| compound | symmetry | case | functional | result | measured |
|---|---|---|---|---|---|
| IrO2 | Pa-3 | - | MS2 | electronic density of states near the Fermi level (within about 0.4 eV) 0.624 states/eV per atom | - |
| orthorhombic NaTaO3 | Pnma | (001) surface, 8.2 Å film | MACE-MPA-0 (machine-learned potential) | surface energy per unit area 1.09 J/m² | - |
| Y3In2N5 | R-3m | Cd substituting for In, 1 in 6 | DFT (r2SCAN) | calculated width of the largest electronic gap close to EF 1.961 eV; calculated E_gap (HOMO-LUMO) 0.000 eV | - |
| CeAgSb2 | P4/nmm | - | DFT-PBEsol | mean atomic volume 24.1 Å³/atom | volume = 25.53 Å³/atom (diffraction) |